DFT results

We ran r2SCAN-L on Rh9BiP5 (P2) (well-separated dopants) and found that its density of states within about 0.4 eV of the Fermi level is 0.426 states/eV per atom.
We ran HSE06 on a (110) thin film of CsSnS3 (film thickness ~7 Å) and found that its calculated smallest direct gap is 3.115 eV.
When the (10-10) surface of K2Pb2Ge2O7 (P-3) (10.0 Å film) is calculated with r2SCAN+rVV10, the ionization potential is 5.05 eV.
We ran r2SCAN on substitutional Ge on the In site in Sc2InSe (R-3m) (1 in every 7 substituted) and found that its density of states within about 0.4 eV of the Fermi level is 0.434 states/eV per atom.
When substitutional Te on the S site in 2H beta-CuCNS (1 in every 8 substituted) is calculated with DD-RSH-CAM, the calculated widest gap near the Fermi level is 4.010 eV and the calculated gap between filled and empty levels is 4.010 eV. Experimentally, undoped CuCNS (P63mc) has a band gap of 3.6 eV.
When the (0001) surface of hexagonal LaH3O3 (P63/m) (9.5 Å film) is calculated with HISS, the calculated smallest direct gap is 6.231 eV.
We ran HSE06 on B3P2As (P3m1) and found that its calculated widest gap near the Fermi level is 1.794 eV and its calculated gap between filled and empty levels is 1.794 eV.
We ran mBEEF on substitutional Sb on the Ta site in β-ditantalum nitride (1 in every 18 substituted) (remark: doubtful: it includes the strain energy of another functional's geometry) and found that its substitution energy is 4.11 eV.
When a neutral Y-on-I antisite defect (site 3 of 5) in Y6CoI10 (P-1) (calculated in a cell of 34 atoms) is calculated with r2SCAN+rVV10, the net spin moment of the cell is 0.000 μB and the largest spin moment on one atom is 0.357 μB.
We ran mBEEF on the (010) surface of ThZrTiO6 (Cm) (7.8 Å film) (remark: doubtful: it includes the strain energy of another functional's geometry) and found that its surface energy is 0.92 J/m².
When Mg8O2AsS5 (Cc) (middle pair) is calculated with HSE06, the calculated widest gap near the Fermi level is 1.445 eV, the calculated gap between filled and empty levels is 1.445 eV, the net spin moment of the cell is 2 μB, the largest spin moment on one atom is 0.477 μB and the interaction energy of the pair (negative for attraction) is -0.117 eV.
We ran r2SCAN+rVV10 on substitutional Si on the As site (9-fold site) in ScRh6As4 (P-6m2) (1 in every 12 substituted) and found that its substitution energy is -1.15 eV.